DFT results

- baddeleyite-type TiO2 in P21/c: DFT (PBE) formation energy -2.98 eV/atom [experiment: TiO2 (phase not stated): formation enthalpy -944.7 kJ/mol (298 K)]
- CoSb2O3Br2 in P-1: r2SCAN+U+rVV10 formation energy -1.23 eV/atom
- EuAcBe2Si2 in P6_3/mmc: DFT (r2SCAN) magnetization M 1.33 μ_B/atom
- Cs2NiI6 in P6_3mc: r2SCAN+rVV10 formation energy -0.86 eV/atom
- Bi3O3(OH)F2 in P1, spin-unpolarized: DFT (r2SCAN) density ρ 7.40 g/cm^3, cohesive energy (E_coh) 3.82 eV/atom
- LiTi3As2Te2 in R-3m: r2SCAN+rVV10 computed VBM–CBM gap 0.00 eV
- PbVF6 in Fm-3m: r2SCAN+U formation energy -2.85 eV/atom
- calcium wolframate in Cmcm: DFT (r2SCAN) density ρ 4.79 g/cm^3, energy relative to competing phases 77 meV/atom, cohesive energy (E_coh) 6.37 eV/atom [experiment: CaWO4 (scheelite, I41/a): density 6.1 g/cm³ (single crystal)]
- sodium iron(II) phosphate in Cmcm: DFT (PBE) atomic volume 11.5 A^3/atom [experiment: NaFePO4 (Pnma): volume 11.12 Å³/atom (diffraction)]
- Mg2PoTe in Pbam: r2SCAN+rVV10 magnetization M 0.00 μ_B/atom
- PTeO4F in Cc: DD-r2SCANH with spin-orbit coupling computed VBM–CBM gap 7.83 eV
- GdRe4GeSi in P2/m: DFT (r2SCAN) atomic volume 16.4 A^3/atom
- NaCu3O4 in Pm-3n: DFT (r2SCAN) (remark: the magnetic order is undecided) largest local moment 0.27 μB, Js 0.00 T, Fermi-level spin polarization magnitude 0.0 %, energy advantage of parallel spin alignment over the best alternative arrangement -3.4 meV per magnetic atom
- Os2SbAsTe2 in P-1: DFT (r2SCAN) magnetization M 0.00 μ_B/atom
- Mg7Si2Sb2 in Cmm2: r2SCAN+rVV10 formation energy -0.29 eV/atom
- Li2NbH7 in P1: DFT (r2SCAN) magnetization M 0.00 μ_B/atom
- Cr3GaN in P-4m2: DFT (r2SCAN) shear modulus 68 GPa, elastic modulus 173 GPa
- RaAc2AgO5 in P4/mbm: DFT (r2SCAN) (remark: the crystal is unstable) energy required to liberate one O2 molecule 0.03 eV per molecule
- TiCoSi in Pnma: DFT (r2SCAN) largest local moment 0.67 μB, Js 0.25 T, Fermi-level spin polarization magnitude 16 %, energy advantage of parallel spin alignment over the best alternative arrangement 15 meV per magnetic atom
- U2MoB6 in Pbam, compare: elements: DFT-LDA V_LDA 10.34 A^3/atom, E_form calculated within the LDA -0.542 eV/atom, maximum atomic moment m_max within the LDA 0.00 μB
- NiAuBi2 in P-3m1: DFT (r2SCAN) shear modulus 25.9 GPa, elastic modulus 71 GPa
- ordered Fe2Ga0.75Al0.25 in Imm2: DFT (r2SCAN) atomic volume 12.5 A^3/atom
- FeIr2B in Pnma: DFT (r2SCAN) formation energy -0.13 eV/atom
- CsTmO2 in R-3m: DFT (r2SCAN) density ρ 7.79 g/cm^3, energy relative to competing phases -7 meV/atom